Simulation summary

With r2SCAN+U+rVV10, we obtain for MnCrF6 [P-1] a magnetic moment of 0.00 μB/atom. Calculations on cubic perovskite EuMoO3 with DFT-PBE yield a max. atomic moment of 6.73 μB, a net magnetization of 0.00 T, an unsigned degree of spin polarisation at E_F of 0.0 % and a lowest energy among non-FM spin configurations, referenced to FM of -1 meV per magnetic atom. In the lab, EuMoO3 (perovskite, Pm-3m) shows a saturation moment per atom of 1.36 μB (film, in a saturating field, SQUID magnetometry). Calculations on Li5CoNi2Si4 [P-3m1] with DFT-r2SCAN yield a ΔE_f of -0.33 eV atom⁻¹. With r2SCAN+rVV10, we obtain for MgCdI4 [Cm] a ΔE_f of -0.91 eV atom⁻¹. Calculations on HfNb2Ge2 [P4/mbm] with DFT-r2SCAN yield a ΔE_f of -0.62 eV atom⁻¹. Calculations on Hg2I3Br [Pmm2] with DFT-HSE06 yield a calculated min. direct gap of 1.96 eV. Calculations on Rb2HgCl4 [Ama2] with r2SCAN+rVV10 yield an atomic volume of 31.8 Å³/atom. With r2SCAN+rVV10, we obtain for Pa3Rh3Sb4 [I-43d] a bulk elastic modulus of 143 GPa. With DFT-PBE, we obtain for Ta5Fe3Ir2Sb5 [Imm2] a max. atomic moment of 0.14 μB, a net magnetization of 0.02 T, an unsigned degree of spin polarisation at E_F of 8 % and a lowest energy among non-FM spin configurations, referenced to FM of 0.0 meV per magnetic atom. Calculations on rubidium iodide [P63/mmc] with DFT-HSE06 yield a calculated min. direct gap of 4.69 eV. In the lab, RbI (Fm-3m) shows an optical gap of 5.7 eV (lowest absorption peak). Calculations on Na3AuS2 [R-3c] with DFT-HSE06 yield a calculated min. direct gap of 3.98 eV. With DFT-PBE, we obtain for Li2SrSnSe4 [I-42m] a calculated energy gap of 1.58 eV. With DFT-HSE06, we obtain for K4AgI3 [Pm-3m] a calculated energy gap of 2.91 eV. Calculations on Cs2SrO4 [Fddd] with the learned potential PET-MAD, at its own relaxed structure and not DFT's yield a volume per atom (ML potential) of 22.77 Å³/atom, a MLIP formation energy of -1.639 eV atom⁻¹ and a machine-learning force field (MLFF) energy above rival phases of -5 meV/atom. Calculations on K4MgZnSn2 [Pmma] with DFT-r2SCAN yield a ΔE_f of -0.20 eV atom⁻¹. With DFT-r2SCAN, we obtain for CsTlF4 [I41/a] a calculated energy gap of 3.36 eV.